Computed values

We ran HSE on SrCaSn intermetallic [P21/m] and found that its computed minimum direct energy gap is 0.70 eV, its computed band-gap energy (incl. SOC) is 0.62 eV and its computed lowest direct energy gap with spin–orbit effects is 0.62 eV. When stannite Cu2CdGeSe4 [I-42m] is calculated with HSE, the computed minimum direct energy gap is 0.85 eV, the computed band-gap energy (incl. SOC) is 0.78 eV and the computed lowest direct energy gap with spin–orbit effects is 0.78 eV. Measurements on Cu2CdGeSe4 (I-42m) find a band gap of 1.2 eV (α, stannite type) and a band gap of 1.14 eV (powder, external quantum efficiency edge). When TiRuRhAl [F-43m] is calculated with HSE, the computed minimum direct energy gap is 0.48 eV, the computed band-gap energy (incl. SOC) is 0.45 eV and the computed lowest direct energy gap with spin–orbit effects is 0.46 eV. When strontium bismuth phosphide (Sr3BiP) [Pnma] is calculated with HSE, the computed minimum direct energy gap is 1.20 eV, the computed band-gap energy (incl. SOC) is 0.90 eV and the computed lowest direct energy gap with spin–orbit effects is 0.90 eV. We ran HSE on NaCdMnCl5 [C2/c] and found that its computed minimum direct energy gap is 4.64 eV. When NaBa3Sm3Si6O20 [Ama2] is calculated with HSE (remark: 4f levels left out), the computed minimum direct energy gap is 6.46 eV. We ran GW (G₀W₀@r²SCAN) on Sn2OF5 [C2/m] and found that its computed minimum direct energy gap is 5.42 eV, its Z_VBM is 0.80, its renormalisation factor Z at the conduction-band minimum is 0.84, its computed band-gap energy (incl. SOC) is 4.84 eV and its computed lowest direct energy gap with spin–orbit effects is 5.42 eV. When MgSnMoO6 [P42nm] is calculated with HSE, the computed minimum direct energy gap is 2.50 eV, the computed band-gap energy (incl. SOC) is 2.50 eV and the computed lowest direct energy gap with spin–orbit effects is 2.50 eV.